AlBP2 (Cm) was studied in DFT-HSE06, where its calculated bandgap energy equals 0.00 eV. PbZnTe2 (R-3m) was studied in DFT-PBE, where its DOS near E_F (about ±0.2 eV) equals 0.209 states/eV per atom, its Fermi-surface average of v_F equals 5.912 10⁵ m/s, its G_Hill equals 16.92 GPa, its VRH Young's modulus equals 45.16 GPa, its C11 equals 63.78 GPa and its C12 equals 37.00 GPa. Within PET-OMAD-S (machine-learned potential), a two-dimensional structure of GeSnSe4 (+1.6% equibiaxial in-plane strain) (remark: without LO-TO splitting) is found to have an ω_max(Γ) of 266 cm^-1. niobium phosphide (I41md) was studied in DFT-r2SCAN, where its G_Hill equals 114.0 GPa, its VRH Young's modulus equals 286.2 GPa, its C11 equals 343.3 GPa, its C12 equals 152.4 GPa, its C13 equals 125.8 GPa and its C33 equals 277.8 GPa. In experiments on it, the C11 is 350 GPa (tetragonal non-centrosymmetric, single crystal, 77 K, ultrasound pulse-echo) and the C33 is 270 GPa (tetragonal non-centrosymmetric, single crystal, 77 K, ultrasound pulse-echo). Nd2BiO2 (I4/mmm) (biaxially strained by +2% in the (001) plane) was studied in DFT-PBEsol, where its out-of-plane strain normal to (001) equals -1.930 %. Within DFT-PBEsol, Sc2AlBi3 (P-6m2) (lattice parameters set to Sc2AlSb3 values) is found to have a mean nearest-neighbor separation of 2.881 Å and an average nearest-neighbor distance at the 6-coordinate Bi site of 2.899 Å. Within PBEsol+D3(BJ), a two-dimensional structure of Bi3SbS6 (remark: doubtful) is found to have a VBM depth below vacuum of 6.02 eV. Ga2AlN3 (P63mc) (+2.25% [0001]/[11-20] shear strain) was studied in DFT-PBEsol, where its mean nearest-neighbor separation equals 1.916 Å, its minimum first-shell distance around Al equals 1.897 Å and its distance from Al to its farthest first-shell neighbor equals 1.917 Å. Li2CdZnF6 (R3) was studied in DFT-PBEsol, where its calculated E_g (direct) equals 3.800 eV. A two-dimensional structure of SnPtS4 (ε_xx = +3%, other strain components zero, x ∥ shortest lattice vector) was studied in DFT-PBEsol, where its directional harmonic mean hole mass ⟨1/m_h*⟩⁻¹ equals 0.498 m_0, its strain energy equals 8.531 meV atom⁻¹ and its uniaxial membrane stress (negative in compression) equals 2.495 N/m. NaVO2 (C2/m) was studied in DFT-PBE, where its average nearest-neighbor distance at the 6-coordinate V site equals 2.047 Å. zirconium titanate (Cmmm) (biaxially strained by +1% in the (001) plane) was studied in DFT-PBEsol (remark: doubtful), where its m_e* equals 0.87 m_0.